How well do first-principles methods describe C2H2AgClN2S2 (P212121)?

Volume: calculated: r2SCAN+rVV10 14.99 Å³/atom | lab: 15.69 Å³/atom (294 K, diffraction)